DFT results

According to HSE06 hybrid DFT, LaGaTeO6 (space group No. 149) has a calculated smallest valence-to-conduction band separation at the same k-point of 5.42 eV, a volumetric mass density of 5.99 g cm⁻³ and an E_hull (compound itself excluded from the hull) of -42 meV per atom.
According to HSE06 hybrid DFT, BiPaO4 (space group P4/mmm) has a calculated smallest valence-to-conduction band separation at the same k-point of 3.16 eV.
According to r2SCAN+rVV10, InAlS3 (space group No. 36) has a calculated smallest valence-to-conduction band separation at the same k-point of 2.58 eV.
According to HSE06 hybrid DFT, LiBeP (space group No. 216) has a calculated smallest valence-to-conduction band separation at the same k-point of 3.56 eV and a volumetric mass density of 2.04 g cm⁻³. In the lab, LiBeP (anti-PbFCl type, P4/nmm) shows a density of 1.98 g/cm³.
At the r2SCAN+rVV10 level, ZrOF2·6H2O (space group No. 10) shows a calculated smallest valence-to-conduction band separation at the same k-point of 4.43 eV.
According to HSE06+D3, Sn2SeS (space group No. 26) has a calculated smallest valence-to-conduction band separation at the same k-point of 1.12 eV, a volumetric mass density of 5.91 g cm⁻³ and an E_hull (compound itself excluded from the hull) of 7 meV per atom.
At the HSE06 hybrid DFT level, GaGe3Te (space group No. 166) shows a calculated smallest valence-to-conduction band separation at the same k-point of 0.74 eV.
At the HSE06 hybrid DFT level, Li4TeO5 (space group I4/m) shows a calculated smallest valence-to-conduction band separation at the same k-point of 5.16 eV and a volumetric mass density of 4.17 g cm⁻³.
According to HSE06 hybrid DFT, InGeTe3 (space group No. 148) has a calculated smallest valence-to-conduction band separation at the same k-point of 1.11 eV.
According to HSE06 hybrid DFT, Cu2SiS3 (space group No. 36) has a calculated smallest valence-to-conduction band separation at the same k-point of 2.73 eV, a volumetric mass density of 3.89 g cm⁻³ and an E_hull (compound itself excluded from the hull) of -31 meV per atom. As measured, Cu2SiS3 (Cmc21) has a density of 3.81 g/cm³ (high-temperature form). As measured, Cu2SiS3 (Cc) has a band gap of 2.56 eV (powder).
According to HSE06 hybrid DFT, lithium tetrahydrogallate (LiGaH4) (space group No. 80) has a calculated smallest valence-to-conduction band separation at the same k-point of 5.75 eV.
According to HSE06 hybrid DFT, K4Sn5 (space group No. 107) has a calculated smallest valence-to-conduction band separation at the same k-point of 0.38 eV.
According to HSE06 hybrid DFT, SrPbSeS (space group R3m) has a calculated smallest valence-to-conduction band separation at the same k-point of 2.27 eV and a calculated E_g^SOC of 1.83 eV.
At the HSE06 hybrid DFT level, strontium zinc tungstate (Sr2ZnWO6) (space group No. 87) shows a calculated smallest valence-to-conduction band separation at the same k-point of 4.80 eV, a volumetric mass density of 6.92 g cm⁻³ and an E_hull (compound itself excluded from the hull) of 1 meV per atom.
According to HSE06 hybrid DFT, Ba2SrAsN (space group No. 40) has a calculated smallest valence-to-conduction band separation at the same k-point of 1.60 eV, a volumetric mass density of 5.12 g cm⁻³ and an E_hull (compound itself excluded from the hull) of 31 meV per atom.
According to HSE06 hybrid DFT, K2MgGeCl6 (space group No. 225) has a calculated smallest valence-to-conduction band separation at the same k-point of 4.39 eV.